Computed values

DFT-PBE run on YFe6Ge6 (Cmcm, orthorhombic) finished: magnetic moment = 0.88 μB/atom
DFT-r2SCAN run on MgZn3O4 (P3m1, trigonal), -2% (0001) biaxial strain finished: volume = 11.6 Å³/atom
AM05 run on L10 NiFe (P4/mmm), +0.75% biaxial strain in the (001) plane finished: computed band gap = 0.00 eV
DFT (LDA) run on Au2SrSnO4 (P-3m1, trigonal) finished: volume = 16.5 Å³/atom
revPBE run on TaFe2 (Fd-3m, cubic) finished: magnetic moment = 0.93 μB/atom
PBE+U run on CrAsPO7 (P21) finished: lattice constant a = 4.883 Å, lattice constant b = 8.161 Å, lattice constant c = 7.114 Å, β of the conventional cell = 104.9 °
DFT-PBEsol run on Li8GeO6 (P63cm), -1% uniaxial strain along [1-100] finished: mean transverse strain = 0.238 %
DFT-HSE06 run on GaAl2N3 (P6_3mc, hexagonal), +1.8% shear, axes [1-100] and [0001] finished: computed smallest direct gap = 4.323 eV [expt.: GaAl2N3 (alloy, P63mc): band gap 4.87 eV (film, optical transmittance and reflectance)]
MACE-MPA-0+D3(BJ) (machine-learned potential) run on TiSiN2O (Cc, monoclinic), -1.2% (001) biaxial strain (remark: doubtful: it relaxed to a cell whose proportions differ from the given one's by over 8%) finished: volume = 13.1 Å³/atom
WC run on In2Al3P2As3 (R3m), -1.5% biaxial strain in the (11-20) plane finished: computed band gap = 0.76 eV
DFT-r2SCAN run on In3Ga3P5As (P3m1, trigonal) finished: electron effective mass = 0.09 m_e
DFT-PBE run on indium(III) chloride, two-dimensional structure finished: electron effective mass = 0.82 m_e
PET-OMAD-S (machine-learned potential) run on InAlP2 (P-4m2, tetragonal), +2% (001) biaxial strain finished: volume = 23.2 Å³/atom
PET-OMAD-S (machine-learned potential) run on h-tungstic oxide (P6/mmm, hexagonal), uniaxial strain ∥ [0001]: -0.8% finished: energy relative to the unstrained cell = 1.755 meV/atom, uniaxial stress, positive in tension = -4.715 GPa
DFT-PBEsol run on SnGeO4 (P2_1/c, monoclinic), -0.8% (001) biaxial strain finished: lattice constant a = 4.869 Å, lattice constant b = 4.871 Å, lattice constant c = 4.961 Å, density = 7.220 g/cm³, mean distance to the nearest neighbour = 1.915 Å, shortest distance from Ge to its first shell of neighbours = 1.852 Å
DFT-PBEsol run on Ba2ScTaO6 (P4/mmm, tetragonal) (remark: doubtful) finished: hole mass (harmonic mean over directions) = 1.634 m_e
GFN1-xTB (tight binding) run on W2Mo2Se7Te (Pm, monoclinic), +2% (001) biaxial strain finished: volume = 20.0 Å³/atom
DFT-PBE run on Fe7Co (Cmmm, orthorhombic), +1.2% shear, axes [010] and [001] finished: mean distance to the nearest neighbour = 2.457 Å, shortest distance from Co to its first shell of neighbours = 2.451 Å, longest distance from Co to its first shell of neighbours = 2.464 Å
DFT-PBE run on PtPdIr2Si4 (Pm) finished: volume = 14.9 Å³/atom
MACE-MPA-0 (machine-learned potential) run on ScZnAuC2 (P-4m2, tetragonal) finished: formation energy = 0.74 eV/atom
DFT-PBE run on GeTiO4 (P-42_1m, tetragonal), -1.6% (001) biaxial strain finished: hole mass (harmonic mean over directions) = 1.643 m_e, energy relative to the unstrained cell = 5.868 meV/atom, mean in-plane stress, positive in tension = -5.532 GPa
MACE-MPA-0 (machine-learned potential) run on Zn4ZrN2As2 (P4/mmm) (remark: without LO-TO splitting) finished: highest zone-center phonon = 513 cm-1
DFT-r2SCAN run on ZrSi3O8 (Fmm2, orthorhombic), (100) plane strained biaxially by +3%, remaining dimensions unchanged finished: electron effective mass = 0.85 m_e
DFT-PBEsol run on BaBPF10 (P-62m, hexagonal) finished: volume = 15.3 Å³/atom